Crystal; Space group; System; Method; Remark; Result; expt.
GeScSb3S7; P3m1, #156; -1% uniaxial strain along [0001]; rVV10; -; "lattice constant a 3.914 angstrom; c-axis length 21.34 angstrom; D_calc 4.148 g/cm³; average nearest-neighbor distance 2.683 angstrom; minimum first-shell coordination distance d_min of S 2.535 angstrom; first-shell S bond distance (max.) 2.979 angstrom"; -
LiFeHfO4; I-4m2, #119; -; r2SCAN; -; largest local spin magnetic moment μ_spin 4.011 μ_B; -
KNaZn2F6; Fm-3m, #225; at 12 GPa; PBE+D3(BJ); -; calculated minimum vertical band gap 3.683 eV; -
CdHgSSe; R3m, #160; -; Stillinger-Weber (force field); without LO-TO splitting; ω_max(Γ) 344 1/cm; -
Sn3PbSeS3; Immm; -; r2SCAN; -; volume per atom 25.7 Å³ per atom; -
In3GaSe3S; -; sheet, -2.4% biaxial strain in its plane; PBE; -; harmonic average of the effective mass of holes over crystal directions 0.282 mₑ; -
ordered WS1.75Se0.25; P3m1, #156; +0.8% uniaxial strain along [1-100]; PBE+D3(BJ); -; volume per atom 17.8 Å³ per atom; -
cubic STO; -; +1.2% uniaxial strain along [110]; MACE-MPA-0 (machine-learned potential); -; volume per atom 12.3 Å³ per atom; unstrained SrTiO3 (Pm-3m): volume 11.91 Å³/atom (diffraction)
CrPF; P-6m2, #187; on the lattice of WPF; rev-vdW-DF2; -; "N(E) within ~0.2 eV of E_F 1.111 states/eV per atom; spin polarisation in the vicinity of the Fermi level 52.96 %; largest local spin magnetic moment μ_spin 1.889 μ_B"; -
epsilon-iron monosilicide; -; -4.5% uniaxial strain along [111]; PBEsol; -; "lattice constant a 4.374 angstrom; D_calc 6.676 g/cm³; average nearest-neighbor distance 2.239 angstrom; minimum first-shell coordination distance d_min of Fe 2.190 angstrom; first-shell Fe bond distance (max.) 2.742 angstrom; average Poisson strain 1.107 %"; "unstrained FeSi (FeSi type, P213): a = 4.487 Å; unstrained FeSi (fersilicite, P213): density 6.18 g/cm³ (calculated from unit cell, X-ray density)"
Fe2CoNi; P4/mmm, #123; -; MEAM (force field); -; volume per atom 11.4 Å³ per atom; -
Pb2HfTiO6; Pmm2; -; vdW-DF; doubtful; effective mass of electrons 1.24 mₑ; -
InGaAl2P4; Cm, #8; -; r2SCAN; -; "D_calc 3.479 g/cm³; average nearest-neighbor distance 2.380 angstrom; lattice constant a 13.07 angstrom; length of lattice vector b 3.939 angstrom; c-axis length 6.823 angstrom; angle β between the conventional lattice vectors a and c 99.98 degrees"; -
Pb2ZrSnO6; Amm2, #38; -1% biaxial strain in the (001) plane; HSE06@PBE; -; calculated minimum vertical band gap 3.415 eV; -
ReTiMo2Te8; Pmm2, #25; +1.12% shear strain between [100] and [010]; PBEsol; -; calculated E_gap 0.00 eV; -
Au; Fm-3m; +1.6% uniaxial strain along [001]; r2SCAN+D3(BJ); -; volume per atom 17.5 Å³ per atom; unstrained Au (Fm-3m): volume 16.96 Å³/atom (diffraction)
In2AlAs3; P3m1, #156; -; PET-OMAD-S+D3(BJ) (machine-learned potential); -; "single-crystal elastic constant C44 23.87 GPa; ν_H 0.310; theoretical Vickers hardness (H_v, empirical model) 4.133 GPa; v_L (polycrystal) 4.371 km s⁻¹; polycrystalline transverse sound velocity 2.293 km s⁻¹; Debye temperature (elastic) 259.1 K"; -
Cu7Ga; P2/m, #10; -; PET-OMAD-S (machine-learned potential); -; ΔH_f -0.04 eV per atom; -
Ca2ZrTiO6; P4mm, #99; -; SCAN; -; effective mass of electrons 0.82 mₑ; -
In3P2As; P3m1; +0.75% biaxial strain in the (0001) plane; LDA; -; out-of-plane strain ε_⊥ for the (0001) orientation -0.463 %; -
LaLuAl2O6; I-42m, #121; -; PBEsol; -; ΔH_f -3.31 eV per atom; -
LiCuBi2S6; R3; +1.2% biaxial strain in the (0001) plane; MACE-MPA-0 (machine-learned potential); -; "strain energy E_s 1.385 meV/atom; mean biaxial stress (tension positive) 0.834 GPa"; -
Cd4Te3Se; P-43m; -; Stillinger-Weber (force field); -; frequency of the lowest Γ-point optical mode (negative values denote imaginary frequencies) 76.59 1/cm; -
2H-SiC; P63mc; -1.5% biaxial strain in the (0001) plane; PBE; -; calculated E_gap 2.11 eV; unstrained SiC (2H, P63mc): band gap 3.2 eV